DFT results

When YScInN3 in P3m1 is calculated with SevenNet-0+D3(BJ) (machine-learned potential), the elastic constant C44 is 76.46 GPa, the Poisson's ratio (Hill average) is 0.288, the longitudinal speed of sound in a polycrystal is 6.456 km/s, the transverse speed of sound in a polycrystal is 3.523 km/s and the elastic Debye temperature is 501.6 K.
We ran GGA-PBEsol on K in Fm-3m (remark: doubtful) and found that its volume is 71.0 Å³ per atom. In experiments on K (Im-3m), the volume is 71.77 Å³/atom (66 K, diffraction).
When Ta3CN2 in Amm2 is calculated with GGA-PBEsol, the longest distance from C to its first shell of neighbours is 2.175 Å.
We ran DFT-LDA on SnSSe in P2/m and found that its calculated smallest direct gap is 0.807 eV.
When a two-dimensional (2D) nanosheet of Bi2Te2Se (+1.5% equibiaxial in-plane strain) is calculated with HSE06@PBE, the calculated smallest direct gap is 1.620 eV.
When TaAlF5 in Immm (+1.5% biaxial strain parallel to (001)) is calculated with PBE+D3(BJ), the calculated band gap is 0.00 eV.
We ran PBEsol+D3 on GaAl2PAs2 in P3m1 and found that its calculated band gap is 1.20 eV.
When ZnSiSe3 in Cm (pressurized to 1.5 GPa) is calculated with HSE06@PBE, the calculated band gap is 1.11 eV.
We ran PET-OMat-S (machine-learned potential) on A15 V3As in Pm-3n (+1.5% biaxial strain in (110), no Poisson relaxation) (remark: without LO-TO splitting) and found that its highest zone-center phonon is 255 cm⁻¹.
When RuCo6Ni in Pm (uniaxially strained by -2.25% along [001], zero transverse strain) is calculated with GGA-PBEsol, the magnetic moment is 1.18 μB per atom.
We ran HSE on ordered MgSn0.75Si0.25P2 in P3m1 and found that its calculated smallest direct gap is 0.179 eV.
We ran GFN1-xTB (tight binding) on ordered WS0.25Se1.75 in P3m1 (-2% [11-20] uniaxial strain) and found that its energy relative to the unstrained cell is 4.454 meV/atom and its uniaxial stress, positive in tension is -3.962 GPa.